First-principles data

According to r²SCAN, the (041) surface of orthorhombic yttrium nickel germanide Y3Ni2Ge3 (space group No. 63) (no spin) has a work function of 3.14 eV.
At the r2SCAN+rVV10 level, monoclinic Ga2Ag2TeS3 (space group No. 5) shows a density of 5.18 g/cm³, an energy above competing phases of 24 meV/atom and a cohesive energy of 3.52 eV/atom.
At the r²SCAN level, rhombohedral PtAg4 intermetallic (space group No. 166) shows a volume of 16.7 Å³ per atom.
According to r²SCAN, monoclinic Ga2Cu2Te3S (space group No. 5) has an electronic permittivity of 10.79, a lowest optical vibration at Γ of 63 cm⁻¹, a highest vibration at Γ, with the longitudinal shift of 321 cm⁻¹ and a polar coupling factor 1/ε∞ − 1/ε0 of 0.0162.
According to AMSET without the carriers' screening of phonons (r2SCAN's bands fitted to HSE06's, with spin-orbit coupling), orthorhombic cesium lanthanum copper selenide CsLa2CuSe4 (space group No. 63) has a mobility of electrons at 600 K by AMSET of 7 cm²/(V s), a peak power factor with electrons at 600 K by AMSET of 3.1 μW/(cm K²), a Seebeck coefficient with 10¹⁹ electrons per cm³ at 600 K by AMSET of -352 μV/K, a peak figure of merit with electrons at 600 K for an assumed lattice of 0.16, a mobility of electrons at 600 K by AMSET along the second-best axis of 5 cm²/(V s) and a rate at which polar phonons scatter electrons in the pure crystal at 600 K of 355.2 per ps.
According to r²SCAN, orthorhombic NbCu3Se2S2 (space group No. 35) has a density of 4.86 g/cm³, an energy above competing phases of -1 meV/atom and a cohesive energy of 4.29 eV/atom.
At the r2SCAN+rVV10 level, monoclinic thallium dysprosium chloride TlDyCl4 (space group No. 15) shows a highest vibration at Γ, without the longitudinal shift of 283 cm⁻¹, a scattering efficiency of the strongest Raman line between 120 and 400 cm⁻¹ of 98.4 10⁻⁹ per cm and steradian, a share of the strongest Raman line between 120 and 400 cm⁻¹ in the spectrum's area of 17 % and a scattering efficiency of all the Raman lines between 120 and 400 cm⁻¹, longitudinal ones aside of 298.9 10⁻⁹ per cm and steradian.
At the r2SCAN+rVV10 level, orthorhombic Dy2Se2S (space group No. 62) shows a change of the mean refractive index with pressure of 14.96 10⁻³ per GPa, a largest stress-optic coefficient of 10.27 per TPa, a largest acousto-optic figure of merit for longitudinal sound of 17.68 10⁻¹⁵ s³/kg and a largest Brillouin figure n⁷p²/ρv of 751.3 10⁻⁹ m² s/kg.
According to r²SCAN, rhombohedral Lu3Pd4 intermetallic (space group No. 148) has a shear modulus of 29 GPa and a Young's modulus of 79 GPa.
According to r²SCAN, LaRhPdGe2 (space group P4/nmm) has a computed band gap of 0.00 eV.
According to r²SCAN, orthorhombic scandium sulfide Sc4S3 (space group No. 65) has a phonon-limited resistivity at 300 K along the best direction in r2SCAN, with any correction for spin-orbit coupling of 37.34 μΩ cm.
According to phonons at Γ and the response to a field (r2SCAN+rVV10), tetragonal magnesium cadmium tin phosphide MgCdSn2P4 (space group No. 82) (temperature: 600, bands: hse06, carriers: electrons, doping: 19) has a static permittivity, as AMSET was given it of 11.7 and a polar phonon's effective energy of 40 meV.
At the GGA-PBEsol level, monoclinic hafnium zirconium carbide Hf2Zr2C3 (space group No. 15) shows a phonon-limited resistivity at 300 K along the best direction of 16.53 μΩ cm, a ratio of the highest to the lowest resistivity by direction of 1.39, a phonon-limited resistivity at 77 K by Ziman's formula of 1.67 μΩ cm, a rise of the phonon-limited resistivity with temperature at 300 K of 0.475 % per K, a Drude lifetime of the electrons at 300 K of 23.5 fs and a plasma energy in PBEsol of 3.23 eV.
At the r2SCAN+rVV10 level, the (2-1-16) surface of rhombohedral hafnium telluride Hf2Te3 (space group No. 148) shows a surface energy of 0.74 J/m².
According to r²SCAN, Nb4GaC3 (space group P63/mmc) has a London penetration depth without defects in r2SCAN, with any correction for spin-orbit coupling of 67 nm, a coherence length without defects in r2SCAN, with any correction for spin-orbit coupling of 801 nm, a product of λ and the phonons' mean square energy in r2SCAN, with any correction for spin-orbit coupling of 695 meV² and a logarithmic mean energy of the phonons that couple in r2SCAN, with any correction for spin-orbit coupling of 28.6 meV.
At the r2SCAN+rVV10 level, orthorhombic hafnium zinc nitride Hf3ZnN (space group No. 63) shows a density of 12.65 g/cm³, an energy above competing phases of -48 meV/atom, a cohesive energy of 6.32 eV/atom and a states at Fermi level of 0.61 per eV per atom.
At the Boltzmann transport at a constant relaxation time (r2SCAN's bands fitted to HSE06's, with spin-orbit coupling) level, trigonal In4Sb2S9 (space group No. 165) (temperature: 300, bands: hse06, doping: 19) shows a Seebeck coefficient with 10¹⁹ electrons per cm³ at 300 K from the bands alone of -356 μV/K, a conductivity mass with 10¹⁹ electrons per cm³ at 300 K of 0.55 mₑ, a complexity factor with 10¹⁹ electrons per cm³ at 300 K of 5.0, a peak power factor with electrons at 300 K for 10 fs of 18.1 μW/(cm K²), a peak power factor with electrons at 300 K for 10 fs along the best axis of 22.1 μW/(cm K²) and a ratio of the best axis's peak power factor with electrons at 300 K to the worst axis's at that doping of 1.4.
According to PBE0, of the electrons alone, at long wavelengths, CsCl-type MgO has a birefringence of 0.000 and a refractive index of 1.829. Experiment gives MgO (periclase, Fm-3m) a refractive index of 1.74 (visible light).
At the HSE06 level, monoclinic CsAs3O8 (space group No. 15) shows a computed band gap of 4.65 eV.
According to r²SCAN, orthorhombic scandium chromium carbide ScCrC2 (space group No. 59) has a shear modulus of 142 GPa and a Young's modulus of 346 GPa.
At the r²SCAN level, cubic scandium osmium germanide Sc4Os7Ge6 (space group No. 229) shows a ratio of the second-greatest to the greatest of the three principal plasma energies of 1, a share of sunlight that a flat surface absorbs of 50 %, a transmittance of daylight through a film 10 nm thick of 25 %, a plasmonic quality −ε1/ε2 at 633 nm of 0.00, a reflectance at 633 nm of 49 % and a contrast of the reflectance between polarisations at 633 nm of 0 points.
According to r²SCAN, MnGa2Se4 (space group I-4) has a largest atomic moment of 4.30 μB, a magnetisation of 0.00 T and a lead of parallel spins over the best other order of -8 meV per magnetic atom. In experiments on it, the ordered moment is 4.8 μB (for Mn, neutron powder diffraction at 4.2 and 3 K).
At the r2SCAN, from the Fermi surface level, tetragonal barium osmium silicide BaOsSi (space group No. 129) shows a mean plasma frequency in r2SCAN of 2.28 eV.
According to GGA-PBEsol, tetragonal niobium oxide Nb4O5 (space group No. 137) has a density of 7.15 g/cm³, an energy above competing phases of 35 meV/atom and a states at Fermi level of 0.30 per eV per atom.
At the Boltzmann equation in the hybrid HSE06, with Be's mass set to 22 level, tetragonal ordered BeTe0.5Se0.5 (space group No. 122) (temperature: 300, mass of: Be, mass: 22.0) shows a mean lattice thermal conductivity at 300 K by the Boltzmann equation in HSE06, with one element's mass changed of 43.51 W/(m K), a lattice thermal conductivity in its best direction at 300 K by the Boltzmann equation in HSE06, with one element's mass changed of 43.52 W/(m K), a lattice thermal conductivity in its worst direction at 300 K by the Boltzmann equation in HSE06, with one element's mass changed of 43.48 W/(m K), a ratio of the best direction's lattice thermal conductivity to the worst's at 300 K by the Boltzmann equation in HSE06, with one element's mass changed of 1.00, a mean lattice thermal conductivity with one isotope of each element at 300 K by the Boltzmann equation in HSE06, with one element's mass changed of 53.90 W/(m K) and a mean width of the phonons, as a share of their frequency, at 300 K by the Boltzmann equation in HSE06, with one element's mass changed of 0.30 %.
According to r²SCAN, tetragonal neodymium tungsten nitride Nd3W2N6 (space group No. 139) has a density of 9.52 g/cm³, an energy above competing phases of 43 meV/atom and a states at Fermi level of 0.24 per eV per atom.
At the r²SCAN level, hexagonal CaZn5 intermetallic (space group No. 191) shows a density of 5.97 g/cm³, an energy above competing phases of -20 meV/atom, a cohesive energy of 1.83 eV/atom and a states at Fermi level of 0.31 per eV per atom.
At the r²SCAN level, tetragonal calcium platinum germanide CaPtGe3 (space group No. 107) shows a density of 7.59 g/cm³, a cohesive energy of 4.47 eV/atom and a states at Fermi level of 0.285 per eV per atom.
According to r²SCAN, the (10-1) surface of monoclinic zirconium selenide Zr2Se3 (space group No. 12) has a work function of 4.01 eV.
At the phonons alone in r2SCAN, at 300 K level, monoclinic platinum silicide Pt3Si (space group No. 12) shows a mean free path of electrons at 300 K in r2SCAN of 15.9 nm.
At the r²SCAN level, cubic bismuth iridium oxide Bi2Ir2O7 (space group No. 227) shows a shear modulus of 90 GPa and a Young's modulus of 235 GPa.
At the HSE06, intrinsic part, bands filled at 300 K level, tetragonal tantalum silicide Ta2Si (space group No. 140) shows a spin Hall conductivity in HSE06 of -1412 ħ/e S/cm and a spin Hall conductivity in HSE06 with the spin along its own flow of 47 ħ/e S/cm.